{"formula": "moncheite (platinum ditelluride)", "case": "-1% (10-10) biaxial strain", "measured": "unstrained PtTe2 (P-3m1): volume 24.43 Å³/atom (diffraction)", "xc": "GGA-PBEsol", "V/N [Å^3/atom]": 24.8}
{"formula": "MoWSe2Te2", "sg": "#156", "xc": "optB88-vdW", "V/N [Å^3/atom]": 24.4}
{"formula": "VSr2As2O9", "sg": "#9", "xc": "PBE+U", "V/N [Å^3/atom]": 13.6}
{"formula": "scandium gallium aluminum oxide Sc2GaAlO6", "sg": "#8", "case": "-3% uniaxial strain parallel to [010]", "xc": "GGA-PBEsol", "V/N [Å^3/atom]": 10.7}
{"formula": "Al2NP", "sg": "P3m1", "case": "-0.75% biaxial strain in the (0001) plane", "xc": "SevenNet-l3i5 (machine-learned potential)", "V/N [Å^3/atom]": 14.5}
{"formula": "barium manganese arsenide (BaMn2As2)", "sg": "#139", "case": "without spin polarization", "xc": "GGA-PBEsol", "V/N [Å^3/atom]": 19.3}
{"formula": "potassium sodium nickel fluoride KNaNiF4", "sg": "#107", "xc": "GGA-PBEsol", "V/N [Å^3/atom]": 13.7}
{"formula": "SnSi7C4Ge4", "sg": "#156", "case": "+1.6% (0001) biaxial strain", "xc": "GGA-PBEsol", "V/N [Å^3/atom]": 16.4}
{"formula": "barium zincate (BaZnO2)", "sg": "#152", "measured": "volume 17.00 Å³/atom (diffraction)", "xc": "GGA-PBEsol", "V/N [Å^3/atom]": 16.6}
{"formula": "rock-salt ZrN", "sg": "Fm-3m", "measured": "volume 11.99 Å³/atom (diffraction)", "xc": "r²SCAN", "V/N [Å^3/atom]": 12.1}
{"formula": "scandium aluminum nitride Sc2AlN3", "sg": "#164", "xc": "GGA-PBE", "V/N [Å^3/atom]": 10.5}
{"formula": "Al3PAs2", "sg": "#119", "xc": "PET-OMAD-S (machine-learned potential)", "V/N [Å^3/atom]": 22.0}
{"formula": "TlKTeH6", "sg": "#131", "case": "pressure: 3 GPa", "xc": "PET-OMat-S (machine-learned potential)", "V/N [Å^3/atom]": 14.9}
{"formula": "intermetallic Ag3Al5", "sg": "#38", "xc": "GGA-PBEsol", "V/N [Å^3/atom]": 16.3}
{"formula": "intermetallic Pd2In3", "sg": "#164", "xc": "PET-MAD-S 1.6 (machine-learned potential)", "V/N [Å^3/atom]": 19.9}
{"formula": "In3Al5Sb8", "sg": "Cm", "xc": "CHGNet 0.3.0 (machine-learned potential)", "V/N [Å^3/atom]": 32.3}
{"formula": "barium manganese iron oxide BaMn3Fe4O12", "sg": "#12", "xc": "PBE+U", "V/N [Å^3/atom]": 11.0}
{"formula": "copper zinc oxide CuZnO2", "sg": "#156", "xc": "r²SCAN", "V/N [Å^3/atom]": 11.5}
{"formula": "fct iron platinum", "measured": "volume 13.80 Å³/atom (diffraction)", "xc": "EAM (force field)", "V/N [Å^3/atom]": 12.8}
{"formula": "hafnium platinum sulfide HfPtS4", "sg": "#10", "case": "-1.5% uniaxial strain parallel to [001]", "xc": "DFT-LDA", "V/N [Å^3/atom]": 18.9}
{"formula": "GaInPAs", "sg": "#25", "case": "-1.2% uniaxial strain parallel to [010]", "xc": "SevenNet-l3i5+D3(BJ) (machine-learned potential)", "V/N [Å^3/atom]": 24.0}
{"formula": "tantalum niobium selenide TaNbSe8", "sg": "#89", "xc": "GGA-PBEsol", "V/N [Å^3/atom]": 22.0}
{"formula": "yttrium tantalum niobium oxide Y2TaNbO8", "sg": "#5", "case": "+1.5% uniaxial strain parallel to [010]", "xc": "PW91", "V/N [Å^3/atom]": 12.6}
{"formula": "indium gallium aluminum nitride InGa2Al3N6", "sg": "#6", "xc": "GGA-PBEsol", "V/N [Å^3/atom]": 11.5}
{"formula": "cadmium zinc selenide CdZnSe2", "sg": "#115", "xc": "r²SCAN", "V/N [Å^3/atom]": 25.7}
{"formula": "Ge2Si", "sg": "#119", "case": "-1% (001) biaxial strain", "xc": "GFN1-xTB (tight binding)", "V/N [Å^3/atom]": 23.3}
{"formula": "AlSb", "sg": "F-43m", "measured": "volume 28.86 Å³/atom (diffraction)", "xc": "RPBE", "V/N [Å^3/atom]": 31.1}
{"formula": "aluminum indium phosphide AlIn3P4", "sg": "#215", "xc": "GGA-PBEsol", "V/N [Å^3/atom]": 24.0}
{"formula": "KFeF3", "sg": "Pm-3m", "measured": "volume 13.98 Å³/atom (diffraction)", "xc": "GGA-PBE", "remark": "not the ground state", "V/N [Å^3/atom]": 14.4}
{"formula": "alpha-titanium", "case": "+1.5% (0001) biaxial strain", "measured": "unstrained Ti (P63/mmc): volume 17.66 Å³/atom (diffraction)", "xc": "DFT-LDA", "V/N [Å^3/atom]": 16.3}
{"formula": "Ti3CN2", "sg": "#164", "case": "+1.5% (0001) biaxial strain", "xc": "GFN1-xTB (tight binding)", "V/N [Å^3/atom]": 9.6}
{"formula": "intermetallic PtAgCuNi", "sg": "#47", "xc": "EAM (force field)", "V/N [Å^3/atom]": 13.4}